Computed values

Formula, Symmetry, Case, Method, Atomic volume [A^3/atom], lab value
monoclinic Ge7C, "Pm, No. 6", -, optB88-vdW, 21.0, -
orthorhombic PdGe2, "Pnnm, No. 58", -, HSE12s, 17.4, -
trigonal TiSi5C6, "P3m1, No. 156", -, DFT-HSE06, 10.7, -
orthorhombic AlInSb2, "Pmmn, No. 59", -, DFT (LDA), 24.4, -
RuCuGaAl, F-43m, -, OFR2, 13.1, -
Cs4TlCl5, I4, -, DFT-r2SCAN, 41.0, -
ε-Bi2O3, -, (100) in-plane biaxial strain of -1.5%, DFT-HSE06, 19.0, "unstrained Bi2O3 (Pccn): volume = 17.62 Å³/atom (293 K, diffraction)"
Ca2CdSnN, P4/mmm, -, TM, 21.4, -